Calculated properties

tetragonal Al1 Mo1 Nb1 Ti1 (space group #99), (1 1 0)-oriented surface, 4.6 Å thick layer by DFT (PBEsol) → mean density of states in a window of roughly ±0.2 eV centred on E$_F$ 1.324 states/eV per atom
triclinic C4 Hg1 N4 S4 Zn1 (space group #1), neutral carbon antisite on the nitrogen site (C$_\text{N}$), calculated in a cell of 28 atoms by r2SCAN+D4 → total magnetic moment per cell 1 Bohr magnetons, maximum spin magnetic moment on a single atom 0.162 Bohr magnetons
cubic Al1 Ti7 (space group #225), neutral aluminum antisite on the titanium site (Al$_\text{Ti}$) (next to 2 Al and 10 Ti), calculated in a cell of 32 atoms by SCAN → mean density of states in a window of roughly ±0.4 eV centred on E$_F$ 1.356 states/eV per atom
Fe3Pt2Ni (space group P4/mmm), (101) surface, 10.3 Å film by r2SCAN meta-GGA → vacuum work function 4.45 eV
tetragonal Ge2 Nb1 Sb2 Zr1 (space group #99), neutral carbon in an interstitial position (C$_\text{i}$), 24-atom simulation cell, with respect to the elemental phases by PET-MAD-S 1.6 (machine-learned potential) → E$_f$ 1.91 eV
rhombohedral Li1 Lu1 Te2 (space group #166), (11-20)-oriented surface, 18.9 Å thick layer by HSE06 hybrid DFT → valence band maximum below the vacuum level 5.27 eV
orthorhombic aluminum vanadate (AlVO$_4$) (space group #63) by HSE06 hybrid DFT → enthalpy of formation -2.73 eV/atom
Cs2GeP2 (space group Ibam), neutral P vacancy, 30-atom cell by AM05 → theoretical electronic gap between occupied and empty levels 0.214 eV
KLiPdCl6 (space group P312), Br substituting for Cl, 1 in 36 by HSE06 hybrid DFT → cell parameter a 6.395 Å, lattice parameter c 6.973 Å, mean dopant–neighbour distance over the 2 closest atoms 2.586 Å, lattice volume change on a per-atom basis 0.539 %
triclinic ordered SnS$_{1.5}$Te$_{0.5}$ (space group #1), neutral missing tellurium atom (v$_\text{Te}$) (site 2 of 2), 24-atom simulation cell, with respect to the elemental phases by HSE06+D3(BJ) (remark: doubtful: it includes the strain energy of another functional's geometry) → E$_f$ 0.91 eV
In1 Sb1 Se3, lead replacing indium (Pb$_\text{In}$) in a sheet, Pb doping level: 14.3% by DFT-LDA (remark: doubtful) → total magnetic moment per cell 0.000 Bohr magnetons, maximum spin magnetic moment on a single atom 0.000 Bohr magnetons
tetragonal Hf1 Mn2 Ta1 (space group #123), (1 1 0)-oriented surface, 8.7 Å thick layer by PBEsol+DMFT → largest local d moment surviving at long times in the paramagnet 1.245 Bohr magnetons, largest instantaneous d-electron local moment 2.307 Bohr magnetons, quasiparticle mass enhancement 1.885
PtAg3, (11-20) film, about 8 Å thick ({110} on the underlying cubic axes), with Cu for the outermost Ag by DFT (PBEsol) → vacuum work function 4.66 eV
SrHfIr2Al (space group I-4m2), (100) surface, 8.5 Å film by DFT (PBEsol) → mean density of states in a window of roughly ±0.2 eV centred on E$_F$ 0.528 states/eV per atom
tetragonal Ag1 Al1 La4 (space group #123) by vdW-DF3-opt2 → mean density of states in a window of roughly ±0.2 eV centred on E$_F$ 1.220 states/eV per atom
rhombohedral Mo6 Ta1 (space group #166) by MACE-MPA-0 (machine-learned potential) → cell volume per atom 16.0 Å³/atom
monoclinic ordered GeS$_{0.25}$Se$_{0.75}$ (space group #6), gallium replacing germanium (Ga$_\text{Ge}$) (site 3 of 4), Ga doping level: 12.5% by r2SCAN+rVV10 → cell parameter a 4.707 Å, b-axis lattice constant 3.700 Å, lattice parameter c 10.43 Å, mean dopant–neighbour distance over the 3 closest atoms 2.504 Å, lattice volume change on a per-atom basis -1.562 %
monoclinic ordered PbS$_{0.4}$Se$_{0.6}$ (space group #12), indium replacing lead (In$_\text{Pb}$) (next to 6 Se), 1 out of 15 by HSE06 hybrid DFT (remark: doubtful) → total magnetic moment per cell 0.000 Bohr magnetons, maximum spin magnetic moment on a single atom 0.000 Bohr magnetons
tetragonal digallium pentatelluride (Ga$_2$Te$_5$) (space group #87), (1 0 1)-oriented surface, 20.6 Å thick layer by N12-SX → valence band maximum below the vacuum level 5.35 eV
orthorhombic ordered Sn$_{0.25}$Si$_{0.25}$Ge$_{0.5}$ (space group #26), indium replacing tin (In$_\text{Sn}$) (site 2 of 2), 1 out of 8 by BEEF-vdW → theoretical electronic gap between occupied and empty levels 0.000 eV
orthorhombic copper(II) chromate (CuCrO$_4$) (space group #63) by MACE-MPA-0 (machine-learned potential) → cell volume per atom 12.6 Å³/atom
1T-palladium ditelluride, calcium replacing palladium (Ca$_\text{Pd}$), 1 out of 9 by AM05 (remark: doubtful: it includes the strain energy of another functional's geometry) → substitution energy 0.44 eV
tetragonal Pd2 Sr1 Zr1 (space group #123) by r2SCAN+SOC → mean density of states in a window of roughly ±0.2 eV centred on E$_F$ 0.591 states/eV per atom, average Fermi velocity 4.278 10⁵ m/s
tetragonal SrTiO3 (space group I4/mcm) by DD-r2SCANH → theoretical widest gap in the density of states around E$_F$ 3.807 eV, theoretical electronic gap between occupied and empty levels 3.807 eV; vs measured: band gap 3.2 eV (single crystal, 4.2 K, spectroscopic ellipsometry)